According to r2SCAN+rVV10, Ni₂NaO₄ in R3̄m, No. 166 has a volume per atom of 10.8 Å3/atom.

According to r2SCAN meta-GGA, ThO in Fm-3m has a volume per atom of 16.4 Å3/atom.

At the r2SCAN meta-GGA level, B2 RbCl shows a volume per atom of 30.4 Å3/atom. As measured, RbCl (Fm-3m) has a volume of 35.60 Å³/atom (diffraction).

At the r2SCAN meta-GGA level, AlLiO₂ in P6₃mc, No. 186 shows a volume per atom of 8.1 Å3/atom. In experiments on AlLiO2 (P41212), the volume is 10.52 Å³/atom (diffraction).

According to r2SCAN+U+rVV10, NiRbCl₃ in P6₃/mmc, No. 194 has a volume per atom of 24.2 Å3/atom. Experiment gives it a volume of 24.74 Å³/atom (diffraction).

At the r2SCAN meta-GGA level, TbLiO₂ in C2/m, No. 12 shows a volume per atom of 13.0 Å3/atom.

According to r2SCAN+rVV10, SrCaSi in F-43m has a volume per atom of 33.5 Å3/atom. Experimentally, SrCaSi (Pnma) has a volume of 30.63 Å³/atom (diffraction).

At the r2SCAN meta-GGA level, Ni₅BaSb₃ in Cmcm, No. 63 shows a volume per atom of 18.3 Å3/atom.

At the r2SCAN meta-GGA level, Y₃Ba₂Li₂H₁₂ in I4mm, No. 107 shows a volume per atom of 12.2 Å3/atom.

According to r2SCAN meta-GGA, BaHg2Sn2 in P4/nmm has a volume per atom of 29.6 Å3/atom.

According to r2SCAN+U, V₃Fe₁₆Cd₄O₃₂ in R3m, No. 160 has a volume per atom of 11.5 Å3/atom.

According to r2SCAN+U, Li3V5O8 in R-3m has a volume per atom of 9.2 Å3/atom.

At the r2SCAN+rVV10 level, ordered HoOBr₀.₆Cl₀.₄ in C2/m, No. 12 shows a volume per atom of 19.9 Å3/atom.

According to r2SCAN meta-GGA, elpasolite-type N₂H₈NaInF₆ has a volume per atom of 8.8 Å3/atom.

At the r2SCAN meta-GGA level, PrLiO₂ in P4/mmm, No. 123 shows a volume per atom of 12.5 Å3/atom.

According to r2SCAN meta-GGA, AlAu₄ in P2₁3, No. 198 has a volume per atom of 17.0 Å3/atom. In experiments on AlAu4 (P213), the volume is 16.59 Å³/atom (diffraction).

At the DFT (PBE) level, IrB in Pm3̄m, No. 221 shows a volume per atom of 10.2 Å3/atom.

According to r2SCAN meta-GGA, Pt₂PrCs in R3̄m, No. 166 has a volume per atom of 32.0 Å3/atom.

According to r2SCAN meta-GGA, TlW2O6 in Ima2 has a volume per atom of 15.3 Å3/atom.

According to r2SCAN meta-GGA, Ag₃K₅F₁₂ in P1̄, No. 2 has a volume per atom of 16.6 Å3/atom.

At the r2SCAN meta-GGA level, Ca2PbIrO6 in R3 shows a volume per atom of 13.5 Å3/atom.

At the r2SCAN meta-GGA level, Ni₄Hf₃Si₄ in Immm, No. 71 shows a volume per atom of 13.8 Å3/atom.

According to r2SCAN meta-GGA, Al₂CaO₄ in P2₁/m, No. 11 has a volume per atom of 10.8 Å3/atom. Experimentally, Al2CaO4 (P21/c) has a volume of 12.73 Å³/atom (diffraction).

At the r2SCAN+rVV10 level, NaFeF3 in Cmcm shows a volume per atom of 11.4 Å3/atom. In the lab, it shows a volume of 11.95 Å³/atom (300 K, diffraction).

At the r2SCAN meta-GGA level, Hf2Rh4GaSb in P4/mmm shows a volume per atom of 16.0 Å3/atom.

According to DFT (PBE), α-ZrSi in Pnma, No. 62 has a volume per atom of 17.8 Å3/atom. Experiment gives it a volume of 17.41 Å³/atom (diffraction).

At the DFT (PBE) level, ReTiK₂O₆ in Fm3̄m, No. 225 shows a volume per atom of 12.1 Å3/atom.

At the r2SCAN+rVV10 level, SnK₂Cl₆ in P2₁/c, No. 14 shows a volume per atom of 27.1 Å3/atom. When SnK2Cl6 (P4/mnc) is measured, the volume is 27.61 Å³/atom (diffraction).

According to DFT (PBE), CsSbF₆ in R3̄, No. 148 has a volume per atom of 20.6 Å3/atom. In the lab, CsSbF6 (R-3) shows a volume of 18.62 Å³/atom (diffraction).

At the r2SCAN meta-GGA level, Cu₂TlIBr₂ in Cmcm, No. 63 shows a volume per atom of 28.8 Å3/atom.

According to DFT (PBEsol), FeNbSi in Pnma, No. 62 has a volume per atom of 13.2 Å3/atom.

At the r2SCAN meta-GGA level, Pt₃Sc₈B₆ in Cmmm, No. 65 shows a volume per atom of 14.3 Å3/atom.